Calculated properties

According to LDA, FeGaBa2O4F2 (No. 139) has a mean atomic volume of 12.5 Å³ per atom.
According to RPBE, Li9Si4 (P63/mmc) (remark: doubtful: it includes the strain energy of another functional's geometry) has a formation energy per atom of -0.22 eV per atom.
At the MACE-MPA-0 (machine-learned potential) level, ZrCu (No. 8) (+1.5% (001) biaxial strain) shows a mean atomic volume of 18.0 Å³ per atom.
At the MACE-MPA-0 (machine-learned potential) level, YOs3AlSi (P63/mmc) (remark: without LO-TO splitting) shows a highest phonon wavenumber at q = 0 (without LO–TO splitting) of 359 cm⁻¹.
According to GGA-PBEsol, Zr3CN2 (No. 164) has a formation energy per atom of -1.65 eV per atom.
At the RPBE level, NbHfO4 (No. 115) shows a N(E) within ~0.2 eV of EF of 0.675 states/eV per atom.
At the r2SCAN+D3(BJ) level, β-copper(I) iodide (No. 164) shows a mean atomic volume of 26.1 Å³ per atom. When CuI (F-43m) is measured, the volume is 29.08 Å³/atom (diffraction).
According to RPBE, InGaAlN3 (Imm2) has a formation energy per atom of -0.17 eV per atom.